[r²SCAN shifted to the HSE06 gap] orthorhombic FeGeOS (space group Pca21, orthorhombic): index of refraction along a at a wavelength of 589 nm = 2.84, n (E ∥ b, λ = 589 nm) = 2.68, refractive index n in the crystallographic c direction at λ = 589 nm = 3.04
[r²SCAN shifted to the HSE06 gap] Tl2PuTa3O12 (space group R-3m): refractive index at 589 nm (E ⊥ c) = 2.38, refractive index n in the crystallographic c direction at λ = 589 nm = 2.43
[r²SCAN+rVV10 shifted to the HSE06 gap] C22H17As (space group P21): n (λ = 589 nm, E at 11° to a) = 1.84, n (E ∥ b, λ = 589 nm) = 2.04, n at 589 nm along the indicatrix axis 36° from the crystallographic c axis = 2.71
[r²SCAN shifted to the HSE06 gap] monoclinic CaPu(PO4)2 (space group C2/m, monoclinic): n (E ∥ b, λ = 589 nm) = 1.78, n (λ = 589 nm, E at 21° to a) = 1.79, n at 589 nm along the indicatrix axis 21° from the crystallographic c axis = 1.84
[r²SCAN+rVV10 shifted to the HSE06 gap] orthorhombic GaSb3Se6 (space group Cmc21, orthorhombic): index of refraction along a at a wavelength of 589 nm = 4.63, n (E ∥ b, λ = 589 nm) = 4.10, refractive index n in the crystallographic c direction at λ = 589 nm = 4.19
[r²SCAN+U shifted to the HSE06 gap] triclinic ZnCo(PO4)(OH) (space group P-1, triclinic): n at 589 nm along the indicatrix axis 8° from the crystallographic c axis = 1.66, n (λ = 589 nm, E at 34° to a) = 1.67, n (λ = 589 nm, E at 38° to b) = 1.69
[r²SCAN+rVV10 shifted to the HSE06 gap] rhombohedral Bi2Ge2Te5 (space group R3m, rhombohedral): refractive index at 589 nm (E ⊥ c) = 6.31, refractive index n in the crystallographic c direction at λ = 589 nm = 6.04
[r²SCAN shifted to the HSE06 gap + SOC] Mg2TaNi3Bi3 (space group Cc): n (E ∥ b, λ = 589 nm) = 4.12, n at 589 nm along the indicatrix axis 45° from the crystallographic c axis = 4.29, n (λ = 589 nm, E at 26° to a) = 4.18
[r²SCAN shifted to the HSE06 gap] hexagonal LaZn3As3 (space group P63/mmc, hexagonal): refractive index at 589 nm (E ⊥ c) = 4.32, refractive index n in the crystallographic c direction at λ = 589 nm = 4.81
[r²SCAN+rVV10 shifted to the HSE06 gap] TlLaGeS4 (space group P21/m): n (λ = 589 nm, E at 41° to a) = 2.55, n (E ∥ b, λ = 589 nm) = 2.56, n at 589 nm along the indicatrix axis 23° from the crystallographic c axis = 2.63
[r²SCAN shifted to the HSE06 gap] BaCd(CO3)2 (space group R-3): refractive index at 589 nm (E ⊥ c) = 1.74, refractive index n in the crystallographic c direction at λ = 589 nm = 1.57
[r²SCAN+rVV10 shifted to the HSE06 gap] GaSiAsSe (space group P3m1): refractive index at 589 nm (E ⊥ c) = 3.27, refractive index n in the crystallographic c direction at λ = 589 nm = 3.13
[r²SCAN+rVV10 shifted to the HSE06 gap] C8H7NdO9 (space group P-1): n (λ = 589 nm, E at 53° to b) = 1.65, n at 589 nm along the indicatrix axis 31° from the crystallographic c axis = 1.68, 589 nm index of refraction with vibration direction approximately normal to (100) = 1.77
[r²SCAN+rVV10 shifted to the HSE06 gap] monoclinic C8H6CrO3 (space group P21/c, monoclinic): n (λ = 589 nm, E at 52° to a) = 1.87, n at 589 nm along the indicatrix axis 21° from the crystallographic c axis = 1.93, n (E ∥ b, λ = 589 nm) = 1.94
[r²SCAN shifted to the HSE06 gap] orthorhombic Tl2ScIO8 (space group Cmmm, orthorhombic): index of refraction along a at a wavelength of 589 nm = 2.37, n (E ∥ b, λ = 589 nm) = 2.17, refractive index n in the crystallographic c direction at λ = 589 nm = 2.30
[r²SCAN shifted to the HSE06 gap] alpha-Al2O3 (space group R-3c, rhombohedral): refractive index at 589 nm (E ⊥ c) = 1.72, refractive index n in the crystallographic c direction at λ = 589 nm = 1.71 [experiment: refractive index = 1.77 (corundum, single crystal, at 589 nm, in the basal plane, ruby), refractive index = 1.76 (at 590 nm, along c)]
[r²SCAN shifted to the HSE06 gap] rhombohedral Li4CaAs2 (space group R-3m, rhombohedral): refractive index at 589 nm (E ⊥ c) = 3.03, refractive index n in the crystallographic c direction at λ = 589 nm = 3.29
[r²SCAN+rVV10 shifted to the HSE06 gap] triclinic C24H37AuCl4O10 (space group P-1, triclinic): n at 589 nm along the indicatrix axis 29° from the crystallographic c axis = 1.69, n (λ = 589 nm, E at 41° to a) = 1.86, n (λ = 589 nm, E at 18° to b) = 1.89
[r²SCAN shifted to the HSE06 gap] monoclinic Na3Zn2RuO6 (space group C2/m, monoclinic): index of refraction at 589 nm for light polarized perpendicular to the ab-plane = 2.13, n (λ = 589 nm, E at 20° to b) = 2.55, n (λ = 589 nm, E at 20° to a) = 2.65
[r²SCAN+rVV10 shifted to the HSE06 gap] monoclinic C5H4MgN2O5 (space group P21, monoclinic): n (E ∥ b, λ = 589 nm) = 1.57, n at 589 nm along the indicatrix axis 58° from the crystallographic c axis = 1.78, n (λ = 589 nm, E at 29° to a) = 1.88
[r²SCAN+rVV10 shifted to the HSE06 gap] rhombohedral TeSe2 (space group R-3m, rhombohedral): refractive index at 589 nm (E ⊥ c) = 5.48, refractive index n in the crystallographic c direction at λ = 589 nm = 4.46
[r²SCAN shifted to the HSE06 gap] TmMo2SbO9 (space group C2/c): n at 589 nm along the indicatrix axis 59° from the crystallographic c axis = 2.10, n (E ∥ b, λ = 589 nm) = 2.11, n (λ = 589 nm, E at 25° to a) = 2.15
[r²SCAN+U+rVV10 shifted to the HSE06 gap] trigonal NiCl3 (space group P312, trigonal): refractive index at 589 nm (E ⊥ c) = 3.12, refractive index n in the crystallographic c direction at λ = 589 nm = 3.19
[r²SCAN shifted to the HSE06 gap] orthorhombic V2O5 (space group Fdd2, orthorhombic): index of refraction along a at a wavelength of 589 nm = 1.90, n (E ∥ b, λ = 589 nm) = 1.87, refractive index n in the crystallographic c direction at λ = 589 nm = 1.89 [experiment: V2O5 (Pmmn): refractive index = 2.42]